formula & space group & measured & functional & volume [Å³ per atom] \\
\hline
hauerite (MnS2) & Pa-3 & volume 18.76 Å³/atom (diffraction) & r2SCAN & 18.6 \\
ClHg & I4/mmm & volume 27.35 Å³/atom (diffraction) & SCAN & 28.1 \\
K$_{2}$Se$_{6}$Sn$_{2}$Zn & P4/ncc & volume 29.55 Å³/atom (293 K, diffraction) & vdW-DF2 & 33.4 \\
BaO$_{9}$Te$_{4}$ & C2/c & volume 16.88 Å³/atom (293 K, diffraction) & PBE0 & 17.4 \\
B2 ZrRu & Pm-3m & volume 17.21 Å³/atom (diffraction) & rev-vdW-DF2 & 17.2 \\
NaYbP2S6 & P-1 & - & r2SCAN & 22.6 \\
TmPt2 & Fd-3m & volume 17.97 Å³/atom (diffraction) & MS2 & 17.8 \\
zircon-type CrO$_{4}$Y & - & volume 13.17 Å³/atom (diffraction) & revPBE & 13.8 \\
Al$_{14}$Ca$_{12}$O$_{33}$ & I$\bar{4}$ & - & SCAN & 14.4 \\
MnNi & P4/mmm & volume 11.89 Å³/atom (diffraction) & r2SCAN+rVV10 & 12.3 \\
KBiSe2 & R-3m & volume 30.22 Å³/atom (298 K, diffraction) & r2SCANh & 30.4 \\
NbFeSb & F-43m & - & vdW-DF3-opt2 & 17.3 \\
La2ZrS5 & Pnma & volume 21.71 Å³/atom (100 K, diffraction) & HSE06 & 21.9 \\
DyNiSb & F-43m & volume 20.92 Å³/atom (diffraction) & RPBE & 22.0 \\
tetragonal STl & I4/mcm & volume 25.76 Å³/atom (diffraction) & optB86b-vdW & 26.1 \\
carlinite (STl$_{2}$) & - & volume 28.91 Å³/atom (diffraction) & HSE06 & 32.2 \\
SSiZr & P4/nmm & volume 16.95 Å³/atom (diffraction) & r2SCAN-L & 17.1 \\
KS$_{8}$Sb$_{5}$ & Pc & - & HSE06 & 27.9 \\
EuKPSe$_{4}$ & P2$_{1}$/m & volume 29.30 Å³/atom (173 K, diffraction) & HSE06 & 31.0 \\
1T-PdTe$_{2}$ & - & volume 23.90 Å³/atom (113 K, diffraction) & r2SCAN+D4 & 24.6 \\
O$_{13}$V$_{6}$ & C2/m & volume 11.49 Å³/atom (diffraction) & r2SCAN+rVV10 & 11.3 \\
Ru$_{2}$Si$_{2}$U & I4/mmm & volume 16.32 Å³/atom (diffraction) & r2SCAN0 & 16.5 \\
orthorhombic HfO$_{3}$Pb & Pbam & volume 13.97 Å³/atom (diffraction) & rev-vdW-DF2 & 14.1 \\
InNaSe$_{2}$ & R$\bar{3}$m & volume 23.79 Å³/atom (diffraction) & r2SCAN+rVV10 & 23.7 \\